DFT results

compound & space group & case & experimental value & functional & cell volume per atom [Å3/atom] \\
\hline
PdBiSbO$_6$ & #149 & - & - & r²SCAN & 13 \\
gamma-trizinc diphosphate & - & - & Zn3(PO4)2 (C2/c): volume 12.80 Å³/atom (diffraction) & r²SCAN & 12 \\
Chevrel-phase Mo$_6$NaSe$_8$ & - & - & volume 20.66 Å³/atom (300 K, diffraction) & GGA-PBEsol & 20 \\
Cu$_3$O$_2$H$_2$F$_4$ & #14 & - & volume 10.08 Å³/atom (diffraction) & r2SCAN+U+rVV10 & 10 \\
SnMn$_2$CaO$_6$ & #4 & - & - & r2SCAN+U & 11 \\
Sr$_2$GeS$_4$ & #4 & - & - & r²SCAN & 26 \\
Nb$_2$NiMg$_2$O$_8$ & #15 & - & - & r2SCAN+U & 11 \\
ZnAlF$_5$·2H$_2$O & #74 & - & - & r2SCAN+D4 & 9 \\
alpha-copper(I) gallium oxide & - & - & volume 11.32 Å³/atom (diffraction) & r2SCAN+rVV10 & 11 \\
VY$_3$O$_6$ & #148 & - & - & r²SCAN & 14 \\
Zr$_2$InSe$_4$ & #10 & - & - & r²SCAN & 29 \\
ordered MgGe$_{0.5}$Si$_{0.5}$As$_2$ & #82 & - & - & r²SCAN & 24 \\
Tb2Se3 & Pnma & - & - & r²SCAN & 25 \\
ordered HfSe$_{1.5}$S$_{1.5}$ & #6 & - & - & r2SCAN+rVV10 & 22 \\
InNiSc & #51 & - & - & r²SCAN & 18 \\
P4Se5 & P21 & - & P4Se5 (Pna21): volume 26.48 Å³/atom (diffraction) & r2SCAN+rVV10 & 26 \\
Cu$_4$BaS$_4$ & #87 & - & - & r2SCAN+rVV10 & 19 \\
GaHo$_4$Se$_3$ & #221 & - & - & r2SCAN+rVV10 & 23 \\
InMg$_2$N & #63 & - & - & HSE & 17 \\
AuAsS & #4 & no spin & - & HSE06+D3 & 21 \\
Ti$_2$SrBa$_2$O$_7$ & #42 & - & - & HSE & 14 \\
CuNi2TeO6 & P1 & - & - & r2SCAN+U & 11 \\
Ni$_3$Sb$_4$O$_6$F$_6$ & #217 & - & volume 13.87 Å³/atom (293 K, diffraction) & r2SCAN+U & 14 \\
CaWO4 & I41/a & - & volume 13.03 Å³/atom (diffraction) & r²SCAN & 13 \\